Fe (space group Fm-3m)
functional: DFT-PBE
remark: doubtful
mean atomic volume: 10.7 Å³ per atom
expt.: volume = 11.58 Å³/atom (diffraction)

tetragonal ordered In₀.₂₅Ga₀.₇₅Te (space group I4̄2m)
functional: PET-MAD-S 1.6 (machine-learned potential)
mean atomic volume: 30.1 Å³ per atom

ilmenite MgSnO₃
functional: MACE-MPA-0 (machine-learned potential)
mean atomic volume: 11.7 Å³ per atom

tetragonal tin copper oxide (SnCuO₂) (space group P4mm)
functional: r²SCAN+D3(BJ)
mean atomic volume: 16.0 Å³ per atom

beta-Co
functional: DFT-PBEsol
remark: doubtful
mean atomic volume: 9.9 Å³ per atom
expt.: volume = 11.13 Å³/atom (291 K, diffraction)

monoclinic hafnium vanadium sulfide (HfVS₄) (space group P2/m)
functional: PBE+D3(BJ)
mean atomic volume: 18.8 Å³ per atom

triclinic Cd₈Zn₄Se₅S₃Te₄ (space group P1)
functional: PET-MAD-S 1.6 (machine-learned potential)
mean atomic volume: 27.8 Å³ per atom

tetragonal ordered Sn₀.₅Si₀.₅C (space group P4̄m2)
functional: LAK
mean atomic volume: 13.2 Å³ per atom

CuPt-ordered InP₀.₅As₀.₅
functional: GFN1-xTB (tight binding)
mean atomic volume: 27.2 Å³ per atom

tetragonal HfZrCN (space group P4/mmm)
functional: DFT-PBE
mean atomic volume: 12.4 Å³ per atom

orthorhombic ordered In₀.₇₅Ga₀.₂₅Te₀.₇₅Se₀.₂₅ (space group Immm)
functional: DFT-PBEsol
mean atomic volume: 26.8 Å³ per atom

tetragonal ordered AlSb₀.₅As₀.₅ (space group P4̄m2)
functional: PET-OMat-S (machine-learned potential)
mean atomic volume: 26.8 Å³ per atom

monoclinic yttrium scandium gallium nitride (YScGa₂N₄) (space group C2/m)
functional: PET-MAD-S 1.6 (machine-learned potential)
mean atomic volume: 11.1 Å³ per atom

WMoN2 (space group Imm2)
functional: DFT-PBEsol
mean atomic volume: 10.0 Å³ per atom

rhombohedral ordered Cd₀.₅Zn₀.₅Se (space group R3m)
functional: DFT-PBEsol
mean atomic volume: 25.1 Å³ per atom

PbSb2O6-type CaSb₂O₆
functional: MACE-MPA-0 (machine-learned potential)
mean atomic volume: 13.9 Å³ per atom
expt.: volume = 13.27 Å³/atom (294 K, diffraction)